Computed values

formula  symmetry  system  functional  remark  top zone-centre optical mode [1/cm]  expt.
tetragonal KLaGeO4  P4/nmm, #129  -  MACE-MPA-0 (machine-learned potential)  without LO-TO splitting  743  -
wurtzite InN  P6_3mc, #186  -  PBE  without LO-TO splitting  543  InN (F-43m): highest zone-centre phonon 457 cm⁻¹ (film, Raman scattering)
monoclinic LaAgSeTe  P2_1/c, #14  -  PBE  without LO-TO splitting  165  -
orthorhombic ordered PtGe0.25Si0.75  Pmc2_1, #26  -  PET-OMAD-S (machine-learned potential)  without LO-TO splitting  408  -
hexagonal lanthanum iridium germanide (LaIr3Ge2)  P6/mmm, #191  +3% axial strain in the [1-100] direction  PBE  without LO-TO splitting  255  -
TaNbGe  P3m1  -  PBE  without LO-TO splitting  268  -
orthorhombic HfGe2SiO8  Cmmm, #65  -  PBEsol  without LO-TO splitting  853  -
orthorhombic ordered Ta0.5Nb0.5P  Imm2, #44  -2.4% isotropic strain within the (010) plane  SevenNet-0 (machine-learned potential)  without LO-TO splitting  333  -